DFT results

We ran PET-MAD-S 1.6+D3(BJ) (machine-learned potential) on CdI2-type hafnium(IV) selenide (applied [11-20]–[0001] shear of +2.25%) and found that its min. optical phonon freq. at Γ (imag. as negative) is 110.0 cm⁻¹.
We ran PET-OMat-S (machine-learned potential) on Sr2FeTeO6 (space group No. 87) (remark: without LO-TO splitting) and found that its highest Γ-point phonon frequency is 694 cm⁻¹. Measurements on Sr2FeTeO6 (C2/m) find a highest zone-centre phonon of 745 cm⁻¹ (powder, Raman).
When Zr2GeSiO8 (space group No. 82) (+1% (100) biaxial strain) is calculated with PET-OMat-S+D3(BJ) (machine-learned potential), the strain-induced change in total energy is 2.217 meV per atom and the mean in-plane normal stress in the tension-positive convention is 3.385 GPa.
When CaZr4O8 (space group No. 166) (constrained to the CaTi4O8 lattice) is calculated with PBEsol, the mean density of states in a window of roughly ±0.4 eV centred on EF is 0.264 states/eV per atom.